Computed values

LiCd2GaS4 (space group I-42m), +3% biaxial strain in the (001) plane, other dimensions held by PBEsol → lowest optical phonon at the zone centre (negative if imaginary) 65.12 cm⁻¹
ordered InTe0.5Se0.5 (space group #8) by optB88-vdW (remark: doubtful: it relaxed to a cell whose proportions differ from the given one's by over 8%) → volume 31 Å³ per atom
BaAu2Ga (space group #166) by MS-B86bl → calculated band gap 0.0 eV
HfFeGa5 (space group #123), -3.6% uniaxial strain along [100] by MS-B86bl → volume 15 Å³ per atom
Mg2CdZnSe4 (space group #160) by rVV10 → volume 22 Å³ per atom
NaBe4As3 (space group #166) by r²SCAN → volume 16 Å³ per atom
Y2PdAg (space group #123), -1% biaxial strain in the (110) plane by PET-OMat-S (machine-learned potential) → lowest optical phonon at the zone centre (negative if imaginary) 75.81 cm⁻¹
GdOF (space group R-3m) by PBEsol → calculated band gap 3.4 eV
Li2GaAlSe4 (space group #121) by HSE06 → mean electron effective mass 0.22 electron masses
rock-salt TaC (space group Fm-3m), -1% biaxial strain in the (110) plane by PET-OMat-S (machine-learned potential) → volume 11 Å³ per atom [observed: unstrained TaC (Fm-3m): volume 11.04 Å³/atom (diffraction)]
NiAlGe (space group F-43m), at 12 GPa by r²SCAN (remark: without LO-TO splitting) → highest zone-center phonon frequency 337 cm⁻¹
ZrSi3C4 (space group #160) by HSE06 → mean electron effective mass 0.61 electron masses